Computed values

Crystal	Space group	Case	Method	Result	experimental value
RhO2	P42/mnm	at 3 GPa	PBE	density of states within about 0.2 eV of the Fermi level 0.639 states/eV per atom	-
SrMg₂Sb₂	No. 12	-	PET-OMAD-S (machine-learned potential)	volume 30 Å³ per atom	SrMg2Sb2 (P-3m1): volume 29.96 Å³/atom (diffraction)
In₂AlN₃	No. 164	-	PBEsol	bulk modulus 202 GPa	-
ScGaN₂	No. 156	under biaxial strain of +3% in the (0001) plane, other dimensions fixed	PBE	energy relative to the unstrained cell 23.67 meV/atom; mean in-plane stress, positive in tension 9.122 GPa	-